DFT results

- Ba1 O6 Sb2 (P4/mmm, No. 123): PET-OMAD-S (machine-learned potential) (remark: without LO-TO splitting) maximum zone-center phonon frequency (no LO-TO splitting) 860 1/cm
- AlIn3P4 (P-43m), -1% uniaxial strain along [111]: hybrid DFT (HSE06) calculated smallest direct gap 2.039 eV [expt.: AlIn3P4 (alloy, P63mc): band gap 2.05 eV (nanostructure, 300 K, cathodoluminescence)]
- Ge1 O2 (I41/amd, No. 141): DFT (r2SCAN) volume per atom 10.4 Å3/atom [expt.: Ge1 O2 (P42/mnm): volume 9.26 Å³/atom (diffraction)]
- As2 Cu1 Ga3 Se2 (P-4m2, No. 115): DFT (r2SCAN) calculated density 5.398 g cm⁻³, average nearest-neighbor distance 2.428 Å, a 3.980 Å, unit-cell edge length c 11.27 Å, average distance from the Ga site to its 4 nearest neighbors 2.449 Å
- Ag3 Pt1 (Pm-3m, No. 221): DFT-LDA volume per atom 15.6 Å3/atom
- ZnGa3Si4 (Imm2), on the lattice of ZnGa3Al4: DFT (r2SCAN) DOS near EF (about ±0.2 eV) 0.363 states/eV per atom
- Al2 Pd3 Y1 (P6/mmm, No. 191): DFT (r2SCAN) enthalpy of formation -0.91 eV atom⁻¹
- Al1 Ga1 Sb5 Y3 (R3m, No. 160): DFT (r2SCAN) (remark: without LO-TO splitting) maximum zone-center phonon frequency (no LO-TO splitting) 301 1/cm
- Ag1 Au1 Ba1 Ge2 (I-4m2, No. 119): HSE03 DOS near EF (about ±0.2 eV) 0.329 states/eV per atom
- Cu1 Ga1 La1 Ni1 (R3m, No. 160): vdW-DF2 (remark: doubtful: it includes the strain energy of another functional's geometry) enthalpy of formation -0.31 eV atom⁻¹
- C1 In1 Ti2 Y1 (P4/mmm, No. 123): DFT (PBEsol) min. optical phonon freq. at Γ (imag. as negative) 84.19 1/cm
- InGaAlN3 (P3m1), -3% biaxial strain in the (11-20) plane: DFT (PBEsol) (remark: without LO-TO splitting) maximum zone-center phonon frequency (no LO-TO splitting) 785 1/cm
- B2 Ca1 Co2 N1 (I4/mmm, No. 139): hybrid DFT (HSE06) (remark: doubtful: the cell isn't fully relaxed) calculated band gap 0.00 eV
- Ge1 Mg1 N2 (R3m, No. 160): DFT (PBEsol) C33 299.6 GPa, C44 51.70 GPa, VRH Poisson's ratio 0.284, longitudinal sound speed in the polycrystalline material 7.299 km s⁻¹, transverse acoustic velocity vT in polycrystalline form 4.007 km s⁻¹, θD from elastic constants 581.3 K
- Cd1 Hg1 Mg2 Te6 Zn2 (P2, No. 3), +2.4% biaxial strain in (001), no Poisson relaxation: PET-OMat-S (machine-learned potential) (remark: without LO-TO splitting) maximum zone-center phonon frequency (no LO-TO splitting) 235 1/cm
- C2 Nb2 V1 (Immm, No. 71): MACE-MPA-0 (machine-learned potential) bulk modulus K 255 GPa
- Ba2 Ir1 O4 (I4/mmm, No. 139), -1.5% strain along the [110] axis, no transverse cell relaxation: DFT (PBEsol) (remark: without LO-TO splitting) maximum zone-center phonon frequency (no LO-TO splitting) 630 1/cm
- B2 P1 Sb1 (P-4m2, No. 115), shear strain of +2.25% between the [110] and [001] directions: DFT (PBEsol) (remark: without LO-TO splitting) maximum zone-center phonon frequency (no LO-TO splitting) 707 1/cm
- I1 Na2 O6 Sc1 (R-3, No. 148): rVV10 (remark: doubtful) hole eff. mass (directional harmonic avg.) 4.092 m₀
- MgHgZn2Te4 (P3m1): revTPSS average electron effective mass 0.08 m₀
- Cd1 Cu2 Hg2 Te5 (R3m, No. 160): DFT-LDA DOS near EF (about ±0.2 eV) 0.511 states/eV per atom
- Mo1 Ni1 Rh1 (P63/mmc, No. 194), cell parameters taken from TaRhNi: DFT-LDA calculated band gap 0.00 eV
- Nb5 Ni1 (Cmmm, No. 65): DFT (r2SCAN) DOS near EF (about ±0.2 eV) 0.943 states/eV per atom
- In1 Ni1 Zr2 (P4/mmm, No. 123): PET-OMat-S (machine-learned potential) VRH shear modulus G 25.77 GPa, aggregate Young's modulus Y (VRH) 71.41 GPa, C11 127.2 GPa, C12 89.31 GPa, C13 94.14 GPa, C33 127.3 GPa